First-principles data

| Formula | Space group | Case | Theory | Volume [Å³/atom] | measured |
|---|---|---|---|---|---|
| SnSb$_2$Te$_4$ | R$\bar{3}$m, #166 | under biaxial strain of +1.2% in the (0001) plane | r2SCAN+rVV10 | 32.9 | unstrained SnSb2Te4 (R-3m): volume = 31.94 Å³/atom (diffraction) |
| Be$_3$CdSeTe$_3$ | R3m, #160 | - | GFN1-xTB (tight binding) | 23.3 | - |
| RuAl$_2$ | I4/mmm, #139 | [110] axis strained uniaxially by -1.5% | HSEsol | 13.3 | - |
| Sc$_2$HfN$_2$ | Immm, #71 | - | PET-OMat-S (machine-learned potential) | 14.1 | - |
| Rb2TeO2F4 | I4/m | -0.8% uniaxial strain along [001] | GGA-PBEsol | 19.3 | - |
| CsK$_2$As | Fm$\bar{3}$m, #225 | - | GGA-PBEsol | 34.1 | - |
| Sr$_2$ZrTiO$_6$ | C2/m, #12 | under biaxial strain of +1.6% in the (001) plane | rMS-RPBEl | 13.6 | - |
| Ag$_2$Ga$_2$S$_3$Te | C2, #5 | under biaxial strain of +1.5% in the (010) plane | OFR2 | 23.2 | - |
| Ca$_2$Al$_3$ | Fdd2, #43 | - | HSE06 hybrid DFT | 24.6 | - |
| B2 AuMg | Pm-3m | - | WC | 17.6 | volume = 17.31 Å³/atom (diffraction) |
| Ba2Pd2Si3Ge3 | C2 | - | PET-OMat-S (machine-learned potential) | 21.2 | - |
| Mg2Cu2SnSb | P-4m2 | - | DFT-LDA | 18.6 | - |
| ScTi$_5$W$_2$Zn$_4$ | I4/mmm, #139 | - | r2SCAN meta-GGA | 16.2 | - |
| SiSn | R-3m | - | SCAN | 26.8 | - |
| Cd2Ge2AsP3 | C2 | - | PET-OMat-S (machine-learned potential) | 23.9 | - |
| ZnAsSe$_2$S | P$\bar{1}$, #2 | - | r2SCAN+D4 | 22.9 | - |
| HfNbMo2C4 | Pmm2 | - | rev-vdW-DF2 | 11.1 | - |
| ordered MgS$_{0.25}$Se$_{0.75}$ | Pm$\bar{3}$m, #221 | - | PET-OMat-S (machine-learned potential) | 20.2 | - |
| TlMgScCl$_6$ | P312, #149 | - | r2SCAN meta-GGA | 28.8 | - |
| Cu$_2$GaGe$_3$ | P$\bar{4}$m2, #115 | - | GAM | 17.6 | - |
| ordered Hg$_{0.5}$Zn$_{0.5}$S | Pna2$_1$, #33 | - | HSE06 hybrid DFT | 22.7 | - |
| Co$_4$Ga$_3$Ge | P4/mmm, #123 | [110] axis strained uniaxially by +1% | GGA-PBEsol | 11.6 | - |
| CdAgPt$_2$In$_2$ | P$\bar{4}$m2, #115 | - | BEEF-vdW | 22.8 | - |
| sphalerite-type CdSe | - | - | r2SCAN meta-GGA | 28.9 | CdSe (P63mc): volume = 28.05 Å³/atom (diffraction) |